Computed values

With PBE, we obtain for La2NAs (No. 156) an atomic volume of 29.6 Å3/atom.
Calculations on B20 ruthenium monosilicide with PBEsol yield a lowest ω_opt(Γ) (< 0 if imaginary) of 162.8 cm-1.
Calculations on orthorhombic perovskite barium titanate with PBEsol yield a longest O bond length in the first coordination shell of 1.988 Å.
Calculations on hexagonal lithium peroxide (No. 194) ((0001)-plane biaxial strain: +1.5%) with r2SCAN yield an atomic volume of 8.4 Å3/atom. In the lab, unstrained LiO (P63/mmc) shows a volume of 8.47 Å³/atom (diffraction).
With optB88-vdW, we obtain for ordered Ge0.25Sn0.75S1.25Se0.75 (No. 6) ((001)-plane biaxial strain: +1.6%) a reciprocal of the direction-averaged inverse hole effective mass of 0.561 m_e.
Calculations on HfZrS4 (P-3m1) (-1.6% biaxial strain in the (0001) plane) with LDA yield an energy relative to the unstrained structure of 6.178 meV per atom and an average in-plane stress (σ_xx + σ_yy)/2 (tensile > 0) of -2.935 GPa.
With vdW-DF-cx, we obtain for a two-dimensional structure of ordered MoS1.5Se0.5 (biaxial strain ε_∥ = +0.5%) (remark: doubtful) an ionization potential of 6.09 eV.
Calculations on Nb4FeC3 (niobium iron carbide) (No. 194) with PBE yield a maximum spin magnetic moment on a single atom of 1.970 Bohr magnetons.
With GFN1-xTB (tight binding), we obtain for HfSi5N8 (No. 216) (remark: doubtful) a reciprocal of the direction-averaged inverse hole effective mass of 5.929 m_e.
Calculations on ordered Mg0.4Cd0.2Zn0.4S (No. 44) with r2SCAN+D3(BJ)-ATM yield a ΔE_f of -1.25 eV/atom.
With r2SCAN, we obtain for ordered PdNiGe0.5Si1.5 (No. 6) ((010)-plane biaxial strain: -0.75%) an atomic volume of 13.7 Å3/atom.
With r2SCAN, we obtain for CuH2N (I-4) (at 2 GPa) a calculated E_g^dir of 1.092 eV.
Calculations on intermetallic Ag3Zn3InSn (No. 6) with SevenNet-0 (machine-learned potential) yield a bulk elastic modulus of 60 GPa.
Calculations on ordered In0.6Al0.4Sb (No. 44) with r2SCAN+rVV10 (remark: doubtful: it includes the strain energy of another functional's geometry) yield a ΔE_f of -0.20 eV/atom.
With LDA, we obtain for CuCo2CrO4 (copper cobalt chromium oxide) (No. 12) (remark: doubtful: it includes the strain energy of another functional's geometry) a ΔE_f of -1.13 eV/atom.
With PBEsol, we obtain for B2 cesium auride (pressure: 1 GPa) an atomic volume of 34.3 Å3/atom. When CsAu (Pm-3m) at ambient pressure is measured, the volume is 38.71 Å³/atom (diffraction).